PBE predicts that the (010) facet of BaLaBi [Imm2, orthorhombic] (thickness t = 10.4 Å) has a work function φ of 2.45 eV.

PBE predicts that the (001) facet of MnSe [Fm-3m, cubic] (thickness t = 12.8 Å) has a work function φ of 3.94 eV.

Experiment gives NiAl (Pm-3m) a work function of 4.8 eV (single crystal, (110) face). PBE predicts that the (001) surface of NiAl [P213] (9.3 Å film) has a work function φ of 4.36 eV.

PBE predicts that the (11-20) facet of RuCuAl4 [R-3m, rhombohedral] (thickness t = 6.2 Å) has a work function φ of 4.33 eV.